Computed values

r²SCAN gives CsSc18C9 (space group P-31m) an E_form of -0.5 eV/atom.

r²SCAN predicts that BaIrSn2Ge (space group I4mm) has an E_form of -0.6 eV/atom.

r²SCAN gives Ta3V3C (space group Fd-3m) an E_form of -0.3 eV/atom.

r2SCAN+rVV10 gives MgTe (space group Fm-3m) (no spin) an E_form of -1.0 eV/atom. In the lab, MgTe (phase not stated) shows a formation enthalpy of -50 kcal/mol (298 K).

r²SCAN gives CuMoS3 (space group Pmc2_1) an E_form of -0.6 eV/atom.

r²SCAN gives Pt3Sn (space group P6_3/mmc) an E_form of -0.3 eV/atom. Experimentally, Pt3Sn (Pm-3m) has a formation enthalpy of -200.8 kJ/mol, or -0.5204 eV/atom (298 K, direct calorimetry).

r²SCAN gives Zr4Ge3As4Te (space group Pmm2) an E_form of -0.9 eV/atom.

r²SCAN predicts that Sc2NiAs (space group Pmc2_1) has an E_form of -1.0 eV/atom.

r²SCAN gives Sm3TaN4 (space group C2/c) an E_form of -1.6 eV/atom.

r2SCAN+rVV10 gives SbP2 (space group P2/m) an E_form of 0.1 eV/atom.

r²SCAN predicts that Li6MgTe4 (space group Cmcm) has an E_form of -1.1 eV/atom.

r2SCAN+rVV10 gives Sb4TeSe5 (space group C2/m) an E_form of -0.2 eV/atom.

r²SCAN predicts that Ni6IrCu (space group Fm-3m) has an E_form of 0.0 eV/atom.

r²SCAN gives Aurivillius-phase PbBi2Ta2O9 (space group Cmc2_1) an E_form of -2.3 eV/atom.

r2SCAN+U gives Ti3V2W(PO4)6 (space group R3) an E_form of -2.6 eV/atom.

r2SCANh predicts that Pb16PdZr3Ti12O48 (space group Pm) has an E_form of -2.4 eV/atom.

r²SCAN gives WAl6 (space group Cmcm) an E_form of 0.0 eV/atom.

r²SCAN gives CaCo2Pt10Sn3 (space group P4/mmm) an E_form of -0.4 eV/atom.

r2SCAN+rVV10 gives Ge17Se2 (space group P2_1/m) an E_form of 0.0 eV/atom.

r²SCAN predicts that Nb3Pt2B7 (space group P-3m1) has an E_form of -0.5 eV/atom.

r²SCAN gives BaAl2HfO6 (space group P-1) an E_form of -3.5 eV/atom.

r²SCAN predicts that La2Ti3O9 (space group Cm) has an E_form of -3.5 eV/atom.

r²SCAN gives Co2MnN3 (space group R3m) an E_form of -0.1 eV/atom.

r²SCAN predicts that Y4Sc3S8 (space group I4/mmm) has an E_form of -2.3 eV/atom.